Simulation summary

| Compound | Space group | Case | Theory | Remark | Result | observed |
|---|---|---|---|---|---|---|
| LaNi₂Si₂ | I4/mmm, no. 139 | P = 3 GPa | GGA-PBE | doubtful | c 9.591 Å | LaNi2Si2 (BaAl4 type, I4/mmm) at ambient pressure: a = 4.111, c = 9.69 Å |
| IrCo₂Al | P4/mmm, no. 123 | - | GGA-PBE | doubtful | c 6.390 Å | - |
| ScInGa₂O₆ | P3̄m1, no. 164 | (101̄0) plane strained biaxially by -1% | GGA-PBEsol | - | c 11.76 Å; density 5.874 g/cm³; average nearest-neighbour interatomic distance 1.970 Å; shortest In–neighbor distance in the first coordination shell 2.177 Å; longest center-to-vertex distance in the In coordination polyhedron 2.192 Å; strain component in the direction normal to (101̄0) 1.019 % | - |
| LiAsF₆ (lithium hexafluoroarsenate) | R3̄, no. 148 | ε_[112̄0] = -3%, uniaxial | GGA-PBEsol | - | c 13.30 Å; density 3.404 g/cm³; average nearest-neighbour interatomic distance 1.802 Å; shortest As–neighbor distance in the first coordination shell 1.769 Å; longest center-to-vertex distance in the As coordination polyhedron 1.771 Å; strain averaged over the two transverse directions 0.247 % | unstrained LiAsF6 (R-3): a = 5.016, c = 13.028 Å (powder XRD) |
| ZnTlGaO₄ | R3m, no. 160 | (101̄0) plane strained biaxially by +0.75% | GGA-PBEsol | - | c 26.17 Å; density 7.752 g/cm³; average nearest-neighbour interatomic distance 2.004 Å; shortest Ga–neighbor distance in the first coordination shell 1.944 Å; longest center-to-vertex distance in the Ga coordination polyhedron 1.969 Å; strain component in the direction normal to (101̄0) -0.878 % | - |
| Hf2CrN3 | P-3m1 | - | GGA-PBE | doubtful | c 7.439 Å; shortest Hf–neighbor distance in the first coordination shell 2.231 Å | - |
| GeSi5N8 | I-4 | -0.75% uniaxial strain along [110] | DFT-LDA | - | c 6.544 Å; density 3.976 g/cm³; average nearest-neighbour interatomic distance 1.739 Å; shortest Ge–neighbor distance in the first coordination shell 1.820 Å; longest center-to-vertex distance in the Ge coordination polyhedron 1.822 Å; strain averaged over the two transverse directions 0.200 % | - |
| PbZrO2Se | P4mm | +2% biaxial strain in the (100) plane | GGA-PBE | - | c 6.282 Å; density 6.620 g/cm³; average nearest-neighbour interatomic distance 2.312 Å; shortest Se–neighbor distance in the first coordination shell 2.623 Å; longest center-to-vertex distance in the Se coordination polyhedron 2.623 Å; strain component in the direction normal to (100) -1.556 % | - |